Computed values

- MoCo₂ [#227], +2.4% biaxial strain parallel to (001): rev-vdW-DF2 net moment 0.45 μB per atom
- Nb₂AgCu [#99]: LDA (remark: without LO-TO splitting) top optical phonon 216 cm⁻¹
- ordered Ga₁.₅Al₀.₅O₃ [#8]: PBE computed band gap 2.48 eV [measured: Ga1.5Al0.5O3 (alloy, monoclinic beta, C2/m): band gap = 5.15 eV (film, XPS energy loss onset)]
- IrRuGe₂ [#26]: PBE energy of formation -0.26 eV per atom
- ordered Si₀.₅Ge₀.₅ [#51]: GW (G0W0 from PBEsol) computed smallest direct gap 1.018 eV
- InGa5SbAs5 [P3m1], +1% biaxial strain in the (0001) plane: r2SCAN strain normal to the (0001) plane -0.384 %
- KMgAs [P63mc]: PBEsol density 2.364 g/cm³, mean distance to the nearest neighbour 2.857 Å, lattice constant a 4.469 Å, lattice constant c 11.23 Å, mean distance from the Mg site to its 3 nearest neighbours 2.596 Å
- FeCo2Ni [Cmmm]: r2SCAN (remark: doubtful: it includes the strain energy of another functional's geometry) energy of formation -0.02 eV per atom
- ordered OsGe₀.₂₅Si₀.₇₅ [#146], -3% biaxial strain parallel to (112̄0): PBEsol lattice constant c 8.114 Å, density 14.41 g/cm³, mean distance to the nearest neighbour 2.384 Å, shortest distance from Os to its first shell of neighbours 2.353 Å, longest distance from Os to its first shell of neighbours 2.973 Å, strain normal to the (11-20) plane 2.556 %
- ordered AlP₀.₅As₀.₅ [#160]: revPBE mean electron mass 0.32 electron masses
- RuBN₂ [#187], at the lattice parameters of FeBN₂: PBE density of states at the Fermi level 0.201 states/eV per atom, mean Fermi velocity 6.846 10⁵ m/s
- WMoSTe3 [P3m1], +2% uniaxial strain along [11-20]: HSEsol computed smallest direct gap 1.129 eV